DFT results

monoclinic ordered In0.5Al0.5N in Cm, monoclinic | r2SCAN | mean atomic volume 13 Å³ per atom
monoclinic AsGa4N3 in Cm, monoclinic | PET-OMat-S (machine-learned potential) | mean atomic volume 14 Å³ per atom
orthorhombic IrSi | MACE-MPA-0 (machine-learned potential) | mean atomic volume 14 Å³ per atom; vs measured: volume = 13.99 Å³/atom (diffraction)
rutile-type O2Ru, +1% uniaxial strain along [001] | r2SCAN | mean atomic volume 10 Å³ per atom; vs measured: unstrained O2Ru (P42/mnm): volume = 10.45 Å³/atom (diffraction)
NaCl-type MgTe, +0.5% biaxial strain in the (001) plane | PBEsol | strain energy E_s 0.420 meV per atom | half-trace of the in-plane stress tensor (compression negative) 0.540 GPa
orthorhombic ordered Si0.5Ge0.5 in Pmma, orthorhombic, -1.2% biaxial strain in the (100) plane | PW91 | mean atomic volume 22 Å³ per atom
orthorhombic AlAs3Ga2 in Imm2, orthorhombic, +2% biaxial strain in the (001) plane, other dimensions held | PBEsol | frequency of the lowest Γ-point optical mode (negative values denote imaginary frequencies) 76.53 cm⁻¹
AgCu2Sn in Pmmn | PBEsol | heat of formation 0.0 eV/atom
rhombohedral BiLi2NbSe6 in R-3, rhombohedral, at 1.5 GPa | PBEsol | dilatation ΔV/V -3.656 %
LaBi in Fm-3m | PET-OMAD-S (machine-learned potential) | mean atomic volume 36 Å³ per atom
monoclinic ordered SnS0.25Se0.75 in Pm, monoclinic, +2% uniaxial strain along [001] | rev-vdW-DF2 | maximum distance from Sn to its first-shell neighbors 2.828 Å | average lateral strain -0.329 %
orthorhombic ordered SnZr0.5Ti0.5O3 in Pmm2, orthorhombic, +2% uniaxial strain along [001] | MACE-MPA-0 (machine-learned potential) | mean atomic volume 15 Å³ per atom
trigonal Co2PdSi6 in P-3m1, trigonal | PBEsol | mean atomic volume 14 Å³ per atom
trigonal Al3CuNi in P3m1, trigonal, on the lattice of PtNiAl3 | revPBE | calculated band-gap energy 0.0 eV
trigonal Hg3SSe5Zn3 in P3m1, trigonal | PBEsol | theoretical density 6.770 g/cm^3 | mean distance to the closest neighbouring atom 2.500 Å | lattice parameter along the a axis 4.106 Å | average of the 4 shortest interatomic distances from the Hg site 2.620 Å
cubic Ba2C6CdNi in Fm-3m, cubic | PBEsol | mean atomic volume 15 Å³ per atom
Ge2In2STe4 in Cm | PBEsol | mean atomic volume 27 Å³ per atom
tetragonal ordered AlP0.2As0.8 in I-4, tetragonal, -3% biaxial strain in the (001) plane | PBEsol | frequency of the lowest Γ-point optical mode (negative values denote imaginary frequencies) 108.0 cm⁻¹
orthorhombic GeO6Sr2Zr in Amm2, orthorhombic | PBEsol | harmonic mean of the directional hole effective masses 1.457 m_e
rhombohedral AlBiO3 in R3c, rhombohedral, -2.25% biaxial strain in the (0001) plane | r2SCAN | electron effective mass 0.35 m_e
orthorhombic ordered Hf0.5Zr0.5SiO4 in Pmm2, orthorhombic | PBEsol | mean atomic volume 11 Å³ per atom
Sc3CoC4 in Immm | PBEsol | calculated band-gap energy 0.0 eV; vs measured: band gap = 0 eV (a metal, no gap)
monoclinic Ge4Pd3Pt in Pm, monoclinic, -2% biaxial strain in the (001) plane | PBE | electronic density of states near the Fermi level (within about 0.2 eV) 0.335 states/eV per atom | strain energy E_s 6.303 meV per atom | half-trace of the in-plane stress tensor (compression negative) -2.985 GPa
WZrS4, sheet, -1% uniaxial strain in its plane, at right angles to a shortest lattice vector | PBE | lattice parameter along the a axis 3.346 Å | unit-cell parameter b 5.864 Å | mean distance to the closest neighbouring atom 2.457 Å | thickness between the outermost atoms 3.225 Å | d_min(S–first shell) 2.443 Å | maximum distance from S to its first-shell neighbors 2.616 Å
rhombohedral AgCrS2 in R3m, rhombohedral | PET-OMat-S (machine-learned potential) | heat of formation -0.5 eV/atom
hexagonal Mo2ReSe8W in P-6m2, hexagonal | PBE+D3(BJ) | lattice parameter along the a axis 3.268 Å | unit-cell parameter c 25.34 Å | theoretical density 8.459 g/cm^3 | mean distance to the closest neighbouring atom 2.527 Å | d_min(W–first shell) 2.532 Å | maximum distance from W to its first-shell neighbors 2.532 Å
cubic Hf3NbSe8 in Pm-3m, cubic, at 4.5 GPa | r2SCAN | lattice parameter along the a axis 6.399 Å | theoretical density 7.987 g/cm^3 | mean distance to the closest neighbouring atom 2.756 Å | average of the 4 shortest interatomic distances from the Se site 2.771 Å
monoclinic ordered Mg0.75Zn0.25S in C2/m, monoclinic, -2.4% biaxial strain in the (010) plane | LDA | harmonic mean of the directional hole effective masses 0.630 m_e
hexagonal GaSn in P63/mmc, hexagonal | PBE | theoretical density 6.254 g/cm^3 | mean distance to the closest neighbouring atom 2.948 Å | lattice parameter along the a axis 4.411 Å | unit-cell parameter c 5.938 Å | average of the 8 shortest interatomic distances from the Ga site 2.953 Å
NaAu3S2 in C2/m | HSE06@PBE | calculated smallest direct gap 1.987 eV
rhombohedral BaPb3 in R-3m, rhombohedral, -0.75% biaxial strain in the (0001) plane | PBEsol | mean atomic volume 32 Å³ per atom
cubic AlNaO2 in Fd-3m, cubic | r2SCAN | calculated smallest direct gap 2.056 eV